Calculated properties

- cubic boron arsenide: LDA (remark: without LO-TO splitting) highest-frequency Γ mode without LO–TO splitting 699 cm-1 [experimental value: highest zone-centre phonon = 698 cm⁻¹ (zinc blende, single crystal, 294 K, Raman spectroscopy)]
- MgAl2 (Fd-3m), +1.5% biaxial strain in the (001) plane, other dimensions held: PBE (remark: without LO-TO splitting) highest-frequency Γ mode without LO–TO splitting 417 cm-1
- Sr2RuBiO6 (P4/mmm): MACE-MPA-0 (machine-learned potential) (remark: without LO-TO splitting) highest-frequency Γ mode without LO–TO splitting 609 cm-1
- ordered InAs0.5Sb0.5 (P-4m2): PET-OMat-S (machine-learned potential) (remark: without LO-TO splitting) highest-frequency Γ mode without LO–TO splitting 185 cm-1
- TiW (Cmmm), +1.6% (010) biaxial strain, out-of-plane dimension fixed: PBE (remark: without LO-TO splitting) highest-frequency Γ mode without LO–TO splitting 212 cm-1
- SnSSe (P2/m), +1% uniaxial strain along [001]: MACE-MPA-0+D3(BJ) (machine-learned potential) (remark: without LO-TO splitting) highest-frequency Γ mode without LO–TO splitting 290 cm-1
- molybdenum(IV) sulfide, freestanding sheet: PBE (remark: without LO-TO splitting) highest-frequency Γ mode without LO–TO splitting 459 cm-1
- Ag2Li2OI2 (I4/mmm): SevenNet-0 (machine-learned potential) (remark: without LO-TO splitting) highest-frequency Γ mode without LO–TO splitting 463 cm-1